Calculated properties

1. ordered SrTe$_{0.4}$S$_{0.6}$ [R-3m, rhombohedral], compare: mixture: DFT-PBEsol GGA-PBEsol bandgap E$_g$ 1.12 eV
2. PbMg$_4$O$_5$ [I4/m, tetragonal]: DFT-HSE06 calculated smallest direct gap 2.87 eV, bandgap calculated with spin–orbit coupling (SOC) 2.34 eV, density 5.64 g/cm³, formation energy with respect to competing phases 304 meV per atom
3. Mn$_3$N [Pmma, orthorhombic]: DFT-r2SCAN maximum local moment m$_{max}$ 3.95 μ_B, saturation magnetization 0.04 T, magnitude of the spin polarisation of the Fermi-level density of states 15 %
4. GaGeSe [R-3m, rhombohedral]: DD-RSH-CAM with spin-orbit coupling offset of the lowest direct gap above the band gap calculated with DD-RSH-CAM 0.00 eV
5. α-lanthanum metaborate: DFT-r2SCAN net magnetic moment μ 0.0 Bohr magnetons per atom
6. Na2TaW5N8 [P63/mmc]: DFT-r2SCAN net magnetic moment μ 0.0 Bohr magnetons per atom
7. ErCuO2 [R-3m]: DFT-r2SCAN self-trapping energy E$_{ST}$ of a hole 0.11 eV, STH level depth 0.89 eV
8. RaTa$_2$Se$_4$ [Pbcm, orthorhombic]: r2SCAN+rVV10 density 8.41 g/cm³, formation energy with respect to competing phases 42 meV per atom, atomisation energy per atom 5.43 eV/atom
9. LaYI2Cl4 [R32], (0001) surface: DFT-r2SCAN γ$_{surf}$ 0.0 J/m²
10. Mo$_4$Ni$_6$AlSi [R-3m, rhombohedral]: DFT-r2SCAN formation energy from the elements -0.3 eV/atom
11. PdSn$_2$ [Fm-3m, cubic]: DFT-r2SCAN cell volume per atom 23 Å3/atom [lab value: PdSn2 (I41/acd): volume 21.37 Å³/atom (diffraction)]
12. NaSr$_4$SiS$_4$ [P-42m, tetragonal]: DFT-HSE06 calculated bandgap energy 0.7 eV
13. KRu$_{11}$O$_{44}$(IO$_3$) [P1, triclinic]: optB86b-vdW (remark: with spin-orbit coupling) formation energy with respect to competing phases 41 meV per atom
14. ZnTaO$_3$ [P-1, triclinic]: DFT-r2SCAN (remark: no self-trapped carrier was found) E$_{ST}$ (electron) 0.00 eV, electron self-trapping energy at a metal or metalloid site 0.00 eV
15. ScCrO3 [Pnma], (100) surface: DFT-r2SCAN γ$_{surf}$ 1.9 J/m²
16. GeSi$_4$H$_2$ [P-3m1, trigonal]: r2SCAN+D4 cell volume per atom 18 Å3/atom
17. NiRhAl$_2$(111) surface [Fm-3m, cubic], spin-paired calculation: DFT-PBEsol γ$_{surf}$ 2.0 J/m²
18. Sb$_2$P$_9$ [C2/c, monoclinic]: vdW-DF3-opt2 density 3.29 g/cm³, formation energy with respect to competing phases 57 meV per atom
19. Sc$_3$GaB$_4$ [P-6m2, hexagonal]: DFT-r2SCAN net magnetic moment μ 0.0 Bohr magnetons per atom
20. LiGdHg$_{16}$Be$_2$Se$_{20}$(101) surface [P-4, tetragonal]: DFT-r2SCAN (remark: perhaps lowered by a distortion) γ$_{surf}$ 0.3 J/m²
21. HfTi$_2$O$_6$ [C2/m, monoclinic]: r2SCAN+rVV10 bulk modulus B 189 GPa
22. ordered Hf$_{0.5}$Ti$_{0.5}$C [P4/mmm, tetragonal]: DFT-r2SCAN density 9.11 g/cm³, formation energy with respect to competing phases 66 meV per atom, atomisation energy per atom 7.54 eV/atom, D(E$_F$) 0.12 per eV per atom
23. Cu$_6$PtO$_8$(112) surface [Immm, orthorhombic]: DFT-r2SCAN γ$_{surf}$ 1.2 J/m²
24. Y$_5$Ag$_2$Sb [I4/mcm, tetragonal]: r2SCAN+rVV10 bulk modulus B 65 GPa